First-principles data

According to r²SCAN+rVV10, Zn$_{2}$SrAs$_{2}$ (P$\bar{3}$m1) has a volume per atom of 22 Å3/atom.
At the r²SCAN+rVV10 level, Au$_{4}$Ca$_{5}$Te$_{3}$ (P$\bar{3}$m1) shows a volume per atom of 28 Å3/atom.
According to DFT (r2SCAN), PaSi$_{3}$ (Pm$\bar{3}$m) has a volume per atom of 17 Å3/atom.
At the DFT (r2SCAN) level, TlLiS$_{2}$ (I4/mcm) shows a volume per atom of 22 Å3/atom.
At the DFT (r2SCAN) level, MgPdSn (F-43m) shows a volume per atom of 21 Å3/atom.
According to DFT (r2SCAN), LiTiO$_{4}$B (P3c1) has a volume per atom of 11 Å3/atom.
At the DFT (r2SCAN) level, Zn$_{2}$RhNb (F$\bar{4}$3m) shows a volume per atom of 15 Å3/atom.
According to DFT (r2SCAN), W$_{2}$O$_{3}$N$_{2}$ (P2/c) has a volume per atom of 13 Å3/atom.
According to DFT (r2SCAN), KSr2Rh (P-3m1) has a volume per atom of 46 Å3/atom.
At the r²SCAN+rVV10 level, C40 niobium disilicide (P6$_{2}$22) shows a volume per atom of 14 Å3/atom. In experiments on it, the volume is 14.60 Å³/atom (diffraction).
According to hybrid DFT (HSE06), LiKO (P6$_{3}$/mmc) has a volume per atom of 14 Å3/atom.
According to DFT (r2SCAN), ZnPtGe (F$\bar{4}$3m) has a volume per atom of 17 Å3/atom.
At the DFT (r2SCAN) level, ZnBeHf (P$\bar{6}$m2) shows a volume per atom of 15 Å3/atom.
At the r²SCAN+rVV10 level, TcMo$_{2}$KTe$_{3}$ (P2$_{1}$/m) shows a volume per atom of 26 Å3/atom.
According to DFT (r2SCAN), lithium cyanide (Pmmn) has a volume per atom of 12 Å3/atom. In the lab, LiCN (Pnma) shows a volume of 17.69 Å³/atom (diffraction).
At the r²SCAN+rVV10 level, MnBa$_{3}$N$_{3}$ (P6$_{3}$/m) shows a volume per atom of 22 Å3/atom.